PET-OMat-S (machine-learned potential) predicts that BaSnS3 (P63/mmc) has a mean atomic volume of 26.8 Å^3/atom.
PET-OMat-S (machine-learned potential) predicts that AuAg3 (Cmmm) has a mean atomic volume of 17.8 Å^3/atom.
SevenNet-0 (machine-learned potential) gives monoclinic SiGe (Cm, no. 8) ([010] axis strained uniaxially by +0.8%) a mean atomic volume of 22.0 Å^3/atom.
LDA gives 3R-moly disulfide a mean atomic volume of 16.8 Å^3/atom. Experimentally, it has a volume of 17.68 Å³/atom (diffraction).
GGA-PBE predicts that SnZnTe2 (I4/mcm) has a mean atomic volume of 29.3 Å^3/atom.
GGA-PBEsol predicts that Ti3MoSi3Ge (Pmm2) (+2.4% biaxial strain in the (001) plane) has a mean atomic volume of 14.9 Å^3/atom.
rev-vdW-DF2 gives trigonal NbHf3Se2Te6 (P3m1, no. 156) a mean atomic volume of 28.0 Å^3/atom.
r²SCAN+D3(BJ) predicts that rhombohedral BiSb3Se3Te3 (R3m, no. 160) (P = 1.5 GPa) has a mean atomic volume of 29.1 Å^3/atom.
PET-OMAD-S+D3(BJ) (machine-learned potential) gives alpha-trisilicon tetranitride (P31c, no. 159) a mean atomic volume of 10.4 Å^3/atom. Experiment gives Si3N4 (P31c) a volume of 10.49 Å³/atom (diffraction).
MACE-MPA-0 (machine-learned potential) predicts that cubic ZnMn2S4 (Fd-3m, no. 227) has a mean atomic volume of 18.0 Å^3/atom.
GGA-PBEsol predicts that trigonal BeZn3S4 (P3m1, no. 156) has a mean atomic volume of 18.0 Å^3/atom.
GGA-PBEsol gives orthorhombic Sc2Hf5ZrN2 (Amm2, no. 38) (-0.75% isotropic strain within the (100) plane) a mean atomic volume of 17.8 Å^3/atom.
PET-OMat-S (machine-learned potential) gives tetragonal NbZrO4 (P-4m2, no. 115) a mean atomic volume of 11.3 Å^3/atom.
PET-OMat-S (machine-learned potential) gives MoGa7 (Fm-3m) a mean atomic volume of 16.4 Å^3/atom.
GGA-PBEsol predicts that tetragonal PdO (P42/mmc) has a mean atomic volume of 12.3 Å^3/atom. In the lab, it shows a volume of 12.23 Å³/atom (diffraction).
rVV10 gives TiSnS4 (P2/m) a mean atomic volume of 21.7 Å^3/atom.
PET-OMAD-S (machine-learned potential) predicts that RbLaS2 (R-3m) has a mean atomic volume of 29.8 Å^3/atom. In experiments on RbLaS2 (R-3m), the volume is 30.54 Å³/atom (293 K, diffraction).
rev-vdW-DF2 predicts that monoclinic MoSeTe (Pm, no. 6) has a mean atomic volume of 23.0 Å^3/atom.
PBE+D3(BJ) gives rhombohedral PbSnAs2 (R3m, no. 160) a mean atomic volume of 33.7 Å^3/atom.
r²SCAN predicts that Ta5W2C7 (R-3m) (-1% uniaxial strain along [1-100]) has a mean atomic volume of 10.9 Å^3/atom.
GGA-PBEsol predicts that Hf3P2S3 (P-62m) (+2.4% uniaxial strain along [11-20]) has a mean atomic volume of 18.9 Å^3/atom.
PBE+D3(BJ) gives tetragonal Ta2Se (P4/nmm, no. 129) a mean atomic volume of 18.2 Å^3/atom. In the lab, it shows a volume of 18.67 Å³/atom (diffraction).
PBE+D3(BJ) predicts that hexagonal NbMo2ReS8 (P-6m2, no. 187) (+0.8% isotropic strain within the (0001) plane) has a mean atomic volume of 17.8 Å^3/atom.
PET-OMAD-S (machine-learned potential) gives tetragonal TiHfCN (P4/mmm, no. 123) a mean atomic volume of 10.7 Å^3/atom.
PBE+U gives monoclinic RbGdPdO3 (C2/m, no. 12) a mean atomic volume of 16.5 Å^3/atom.
GGA-PBE predicts that gamma-CuTi-type TiAg has a mean atomic volume of 17.6 Å^3/atom. In the lab, TiAg (P4/mmm) shows a volume of 17.17 Å³/atom (diffraction).
MEAM (force field) predicts that MnFe (Pm-3m) (-3% uniaxial strain along [111]) has a mean atomic volume of 11.8 Å^3/atom.
EAM (force field) predicts that hexagonal Pt2Cu3Al3 (P-6m2, no. 187) has a mean atomic volume of 14.4 Å^3/atom.
GGA-PBE predicts that tetragonal magnesium metaniobate (P42/mnm, no. 136) has a mean atomic volume of 11.7 Å^3/atom. In experiments on MgNb2O6 (Pbcn), the volume is 11.31 Å³/atom (diffraction).
GGA-PBE gives sulvanite-type copper tantalum sulfide (P-43m, no. 215) a mean atomic volume of 21.8 Å^3/atom.
LDA gives cubic SrTiO3 (Pm-3m) (at 20 GPa) a mean atomic volume of 10.6 Å^3/atom. Experiment gives SrTiO3 (Pm-3m) at ambient pressure a volume of 11.91 Å³/atom (diffraction).
optB88-vdW predicts that rhombohedral strontium nitride iodide (R-3m, no. 166) has a mean atomic volume of 27.0 Å^3/atom. Experiment gives it a volume of 26.83 Å³/atom (diffraction).